DFT results

| Compound | Symmetry | Case | experiment | Method | Remark | Result |
|---|---|---|---|---|---|---|
| thallous nitrate (TlNO₃) | R3m | - | TlNO3 (orthorhombic, Pnma): refractive index = 1.817 (at 589 nm) | PBEsol | - | lowest optical phonon at the zone centre (negative if imaginary) 77.20 cm⁻¹; mean electronic relative permittivity 3.264; long-wavelength refractive index (mean over directions) 1.807; birefringence (extraordinary less ordinary index) -0.321 |
| KNa₂Au₃SbP | R3m | - | - | SCAN | - | hole mass (harmonic mean over directions) 0.186 m_e |
| LuIr | P63/mmc | +1.2% uniaxial strain along [0001] | unstrained LuIr (Pm-3m): volume = 18.46 Å³/atom (diffraction) | r2SCAN+D3(BJ)+SOC | - | volume 21.3 Å³/atom |
| Ti2WSi2 | P4/mbm | - | - | PBEsol | - | energy of formation -0.74 eV/atom |
| RbKAuSb | Ama2 | - | - | r2SCAN-L | - | theoretical band gap 1.28 eV |
| La₃AuN₃ | P4/mmm | - | - | BEEF-vdW | - | energy of formation -1.16 eV/atom |
| Pt₅Se₆Te₄ | P3m1 | at 0.5 GPa | - | BEEF-vdW | - | density of states within about 0.4 eV of the Fermi level 0.365 states/eV per atom |
| TaZnAl₂ | I-4m2 | - | - | r2SCAN | - | phonon-limited resistivity at 300 K 13.2 μΩ cm |
| PdRh₂Ga₃ | P4/mmm | - | - | PBEsol | - | energy of formation -0.66 eV/atom |
| baddeleyite-type hafnia | - | +3% shear strain between [100] and [010] | unstrained HfO2 (P21/c): highest zone-centre phonon = 773 cm⁻¹ (Raman scattering) | r2SCAN | without LO-TO splitting | top optical phonon 776 cm-1 |
| KTlO₂ | R3m | - | - | r2SCAN+rVV10 | - | theoretical band gap 1.30 eV |
| LaMgNi₂Ga₂ | C2/m | - | - | PET-OMat-S (machine-learned potential) | - | volume 18.3 Å³/atom |
| Zn₄Bi₂IBr | I-4 | - | - | PBEsol | - | bulk modulus 30 GPa |
| Ag2CdGeS3Se | Cm | - | - | r2SCAN | doubtful | hole mass (harmonic mean over directions) 0.369 m_e |
| CuGaCl4 | I-4 | - | - | PBEsol | without LO-TO splitting | top optical phonon 352 cm-1 |
| Sc₃WO | Pm-3m | - | - | LDA | - | volume 15.6 Å³/atom |
| Ge₂N₂O | Cmc2₁ | - | - | LDA | - | energy of formation -0.90 eV/atom |
| Sn₂Pb₃Se₂Te₃ | R3m | - | - | PBEsol | doubtful: the gap is so narrow that the bands may be crossed or inverted | theoretical band gap 0.12 eV |
| Ca4MgTe4S | Immm | - | - | HISS | - | theoretical band gap 2.78 eV |
| YScV₂O₈ | I-4 | - | - | LDA | - | shear modulus (Hill average) 58.18 GPa; Young's modulus (Hill average) 157.3 GPa; highest zone-centre vibration of the computed cell 842.6 cm⁻¹; energy of mixing from ScVO4 and YVO4 in the I41/a structure 12.32 meV/atom; Poisson's ratio (Hill average) 0.352; longitudinal speed of sound in a polycrystal 7.321 km/s |
| Fe2Pd3Au | P4/mmm | - | - | SevenNet-l3i5 (machine-learned potential) | without LO-TO splitting | top optical phonon 431 cm-1 |
| LiGaSTe | Cc | - | - | r2SCAN | without LO-TO splitting | top optical phonon 367 cm-1 |
| hafnium nitride iodide (HfNI) | P4/nmm | on the lattice of ThNI | - | r2SCAN+D3(BJ) | without LO-TO splitting | top optical phonon 536 cm-1 |
| thortveitite-type scandium pyrogermanate | C2/m | +1.5% biaxial strain in the (100) plane, other dimensions held | - | HSE06 | without LO-TO splitting | top optical phonon 1017 cm-1 |